Q: What does GGA-PBE give for monoclinic zirconium germanate (ZrGeO4) (No. 4) (remark: without LO-TO splitting)?
A: The highest Γ-point phonon frequency is 732 cm-1.
In the lab, ZrGeO4 (I41/a) shows a highest zone-centre phonon of 802 cm⁻¹ (powder, Raman spectroscopy).

Q: What does PET-MAD-S 1.6 (machine-learned potential) give for tetragonal Al4Sb2AsP (No. 111) (remark: without LO-TO splitting)?
A: The highest Γ-point phonon frequency is 371 cm-1.